First-principles data

- RhSbTe (space group P2_13, #198): r²SCAN+D4 magnetic moment 0.00 Bohr magnetons per atom
- Al4SnO7 (space group Pmn21): r2SCAN magnetic moment 0.00 Bohr magnetons per atom
- Ag3AsSe4 (space group Pmn2_1, #31): r2SCAN magnetic moment 0.00 Bohr magnetons per atom
- ordered Hf0.5Zr2.5N2 (space group C2/m, #12): r2SCAN magnetic moment 0.00 Bohr magnetons per atom
- D022 VPt3 (space group I4/mmm): r2SCAN magnetic moment 0.00 Bohr magnetons per atom; vs measured: saturation moment per atom = 0.025 μB (4.2 K, high-field magnetization to 150 kOe)
- Sr3Pd2As3 (space group Cmcm, #63): r2SCAN magnetic moment 0.00 Bohr magnetons per atom
- Hf2TiC3 (space group P-3m1): r2SCAN magnetic moment 0.00 Bohr magnetons per atom
- Pm2Se5 (space group Cmcm, #63): r²SCAN+rVV10 (remark: 4f moments left out) magnetic moment 0.00 Bohr magnetons per atom